Computed values

With PBEsol, we obtain for D022 Al3Nb (uniaxial strain ∥ [110]: -1%) (remark: doubtful) an electron-phonon resistivity at 300 K of 20.6 μΩ·cm.
With PBEsol, we obtain for lanthanum iridium silicide (LaIrSi3) (space group I4mm) (-2% isotropic strain within the (001) plane) an electron-phonon resistivity at 300 K of 23.2 μΩ·cm.
With PBEsol, we obtain for intermetallic LiPd7 (space group Fm-3m) an electron-phonon resistivity at 300 K of 11.8 μΩ·cm.
Calculations on B2 AgSc (space group Pm-3m) with PBEsol yield an electron-phonon resistivity at 300 K of 22.0 μΩ·cm.
Calculations on 1T-PdTe2 with r2SCAN yield an electron-phonon resistivity at 300 K of 23.7 μΩ·cm. Experimentally, it has a resistivity of 23 μΩ cm (single crystal, 295 K, electrical transport).
With r2SCAN, we obtain for rock-salt ScS (space group Fm-3m) an electron-phonon resistivity at 300 K of 34.2 μΩ·cm. When it is measured, the resistivity is 20 μΩ cm (300 K).
Calculations on vanadium boride (VB2) (space group P6/mmm) (with the lattice vectors of TaB2) with PBEsol yield an electron-phonon resistivity at 300 K of 24.5 μΩ·cm. In experiments on unstrained VB2 (P6/mmm), the resistivity is 16 μΩ cm.
With PBEsol, we obtain for B2 AlCo (at p = 15 GPa) an electron-phonon resistivity at 300 K of 3.1 μΩ·cm. In experiments on AlCo (Pm-3m) at ambient pressure, the resistivity is 14 μΩ cm (295 K).
With PBEsol, we obtain for ZrVN (space group P4/nmm) an electron-phonon resistivity at 300 K of 14.4 μΩ·cm.
Calculations on CaF2-type NiSi2 (at p = 8 GPa) with PBEsol (remark: doubtful) yield an electron-phonon resistivity at 300 K of 11.5 μΩ·cm. As measured, NiSi2 (Fm-3m) at ambient pressure has a resistivity of 50 μΩ cm (approximate).
Calculations on IrO2 (space group P42/mnm) (-0.75% biaxial strain in the (100) plane) with PBEsol yield an electron-phonon resistivity at 300 K of 8.1 μΩ·cm. In the lab, unstrained IrO2 (rutile, P42/mnm) shows a resistivity of 35 μΩ cm (bulk).
Calculations on rock salt CTi (space group Fm-3m) (uniaxially strained by -1.5% along [111], zero transverse strain) with PBEsol yield an electron-phonon resistivity at 300 K of 11.3 μΩ·cm. Experiment gives unstrained CTi (Fm-3m) a resistivity of 50 μΩ cm (293 K, density 4.5 g/cm3).
With PBEsol, we obtain for B1 CTa (+1.6% isotropic strain within the (001) plane) an electron-phonon resistivity at 300 K of 18.0 μΩ·cm. In experiments on unstrained CTa (cubic face-centered, Fm-3m), the resistivity is 24 μΩ cm.
Calculations on gray antimony (Sb) (+2% isotropic strain within the (10-10) plane) with PBEsol (remark: doubtful) yield an electron-phonon resistivity at 300 K of 30.9 μΩ·cm. Experiment gives unstrained Sb (R-3m) a resistivity of 41.7 μΩ cm (293 K, handbook value).
Calculations on In (space group I4/mmm) with r2SCAN yield an electron-phonon resistivity at 300 K of 10.3 μΩ·cm. As measured, it has a resistivity of 8 μΩ cm (polycrystal, 273 K, handbook value).
With r2SCAN, we obtain for AlRu (space group P63/mmc) an electron-phonon resistivity at 300 K of 4.5 μΩ·cm. Experiment gives AlRu (Pm-3m) a resistivity of 14.3 μΩ cm (polycrystal, 300 K, van der Pauw).